Compound	Symmetry	Theory	Cell volume per atom [Å3/atom]	measured
rhombohedral Na2SrGeS4	R3c	revPBE+D3	22.3	volume = 23.15 Å³/atom (296 K, diffraction)